First-principles data

[HSE06] CsKLi2ZrSe4 (space group P2), -1% [100] uniaxial strain: calculated E_gap = 3.38 eV
[HSE06] BaRu2S4O2 (space group C2), same cell size and shape as CaRu2S4O2: mean density of states in a window of roughly ±0.2 eV centred on EF = 0.109 states/eV per atom
[r2SCAN] TaInF6 (space group Fm-3m): directional harmonic mean hole mass ⟨1/mh*⟩⁻¹ = 1.207 m₀
[PBEsol] Ca4MgSe5 (space group R-3m): formation energy from the elements = -1.88 eV per atom
[PET-OMat-S (machine-learned potential)] Nb2Re3 (space group C2/m): arithmetic mean of the Voigt and Reuss shear moduli = 115.4 GPa, modulus of elasticity (Hill average) = 302.9 GPa, ν (Hill average) = 0.313, polycrystalline longitudinal elastic wave velocity vl = 5.270 km s⁻¹, aggregate shear-wave velocity VS = 2.750 km s⁻¹, Debye temperature (elastic) = 362.0 K
[PET-MAD-S 1.6 (machine-learned potential)] Nb4Rh4Ga2BiSb (space group I-4) (remark: without LO-TO splitting): ω_max(Γ) = 245 cm^-1
[HSE06] SrMgSe2 (space group R3m), on the lattice of CaMgSe2: calculated minimum direct energy gap = 3.330 eV
[PBEsol+D3(BJ)] Ga2Al3P5 (space group I-4m2): cell volume per atom = 20.2 Å³ per atom
[r2SCAN] AgF (space group P63/mmc), +1.2% biaxial strain in the (0001) plane: cell volume per atom = 14.3 Å³ per atom; vs measured: unstrained AgF (Fm-3m): volume = 14.89 Å³/atom (diffraction)
[PET-OMAD-S (machine-learned potential)] NiAuIn4 (space group P4/mmm): arithmetic mean of the Voigt and Reuss shear moduli = 29.78 GPa, modulus of elasticity (Hill average) = 79.22 GPa, frequency of the highest optical mode at Γ in the computed cell = 188.5 cm^-1, ν (Hill average) = 0.330, polycrystalline longitudinal elastic wave velocity vl = 3.541 km s⁻¹, aggregate shear-wave velocity VS = 1.783 km s⁻¹
[PBEsol] Hf3NbCN3 (space group P4/mmm): bulk modulus B0 = 286 GPa
[vdW-DF3-opt1] Zr2Rh6B (space group Fm-3m): calculated E_gap = 0.00 eV
[HSE06] HfTi2AlC4 (space group Pmmm), same cell size and shape as HfZr2AlC4: calculated E_gap = 0.00 eV
[LDA] Zr3S2Se4 (space group P-3m1), (0001)-plane biaxial strain: +2%, cell clamped out of plane: calculated minimum direct energy gap = 0.697 eV
[r2SCAN] In3PSb2 (space group P3m1): cell volume per atom = 32.0 Å³ per atom
[LDA] InGaBAs3 (space group Cm): calculated minimum direct energy gap = 0.167 eV